Computed values

| crystal | space group | case | functional | computed band gap [eV] | experimental value |
|---|---|---|---|---|---|
| monoclinic Si5GeN8 | Pm, #6 | (001) biaxial strain, ε∥ = +1.5%, ε⊥ = 0 | HSE06@PBE | 5.12 | - |
| hexagonal Sn | P63/mmc, #194 | under biaxial strain of +1.6% in the (11-20) plane | vdW-DF-cx | 0.00 | unstrained Sn (Fd-3m): band gap 0 eV (at an unstated temperature) |